Calculated properties

crystal	symmetry	case	observed	functional	remark	atomic volume [A^3/atom]
orthorhombic gold indium antimonide (Au₆InSb)	Pmm2, No. 25	-3% uniaxial strain parallel to [100]	-	PET-MAD-S 1.6 (machine-learned potential)	doubtful: it relaxed to a cell whose proportions differ from the given one's by over 8%	19.3
tetragonal MoB (molybdenum monoboride)	I4₁/amd, No. 141	at a pressure of 6 GPa	MoB (I41/amd) at ambient pressure: volume 10.23 Å³/atom (diffraction)	DFT-r2SCAN	-	10.1
Fe3CoPtNi7	Pmmm	+0.5% biaxial strain in the (001) plane	-	MACE-MPA-0 (machine-learned potential)	-	11.7
rhombohedral Al₂Ga₅P₃Sb₄	R3m, No. 160	(0001)-plane biaxial strain: +3%	-	vdW-DF2	-	29.4
Y2InGa2P5	I4mm	-	-	DFT-r2SCAN	-	20.4
tetragonal intermetallic Ti₅Ni₃	P4/mmm, No. 123	(001)-plane biaxial strain: -2.4%	-	DFT-PBEsol	-	13.7
trigonal intermetallic LaLuCu₂Ni₂	P-3m1, No. 164	-	-	DFT-PBEsol	-	17.6
tetragonal ZrSiS₄	I4₁/amd, No. 141	-	-	DFT-PBEsol	-	20.8
rhombohedral Mn₂CdGeO₆	R3, No. 146	-	-	DFT-r2SCAN	-	10.8
InHfZr4N4	Cm	-	-	DFT-PBEsol	-	14.3
monoclinic intermetallic TlInSn₂Bi₂	Pc, No. 7	-	-	DFT-PBEsol	-	28.3
monoclinic lead tin cadmium selenide (PbSn₄CdSe₆)	P2/m, No. 10	-	-	PET-OMat-S (machine-learned potential)	-	27.6
tetragonal TaO₂ (tantalum dioxide)	I4₁/amd, No. 141	-	TaO2 (I41/a): volume 11.31 Å³/atom (diffraction)	SevenNet-0 (machine-learned potential)	-	12.5
rhombohedral scandium zirconium phosphide (Sc₈ZrP₆)	R-3, No. 148	at a pressure of 1.5 GPa	-	DFT-HSE06	-	20.1
trigonal Co₂Cr₄CAs	P-3m1, No. 164	-	-	DFT-HSE06	-	10.7
Al6Sn5	R-3c	-	-	DFT-PBEsol	-	24.7
monoclinic intermetallic LaY₃Co₂In₂	Cm, No. 8	(001)-plane biaxial strain: -1%	-	DFT-r2SCAN	-	24.3
triclinic Bi₂SO₅	P1, No. 1	at a pressure of 5 GPa	-	SevenNet-l3i5 (machine-learned potential)	-	13.1
orthorhombic intermetallic W₂Co₃Ag₃	Amm2, No. 38	at a pressure of 5 GPa	-	EAM (force field)	-	14.1
TaNb6	I4/mmm	+2.4% biaxial strain in the (001) plane	-	GFN1-xTB (tight binding)	-	19.2
trigonal rubidium silver thallium selenide (RbAg₂TlSe₂)	P-3m1, No. 164	P-3m1 site ordering, fraction of unlike pairs = 25%	-	DFT-HSE06	-	28.6
monoclinic intermetallic IrMn₃Ag₂	Pm, No. 6	(001)-plane biaxial strain: -2%	-	DFT-r2SCAN	-	15.4
hexagonal cadmium sulfide	-	-	volume 25.12 Å³/atom (diffraction)	DFT-HSE06	-	25.6
monoclinic AlGa₃N₂As₂	Pm, No. 6	(001)-plane biaxial strain: +2%	-	DFT-PBEsol	-	16.6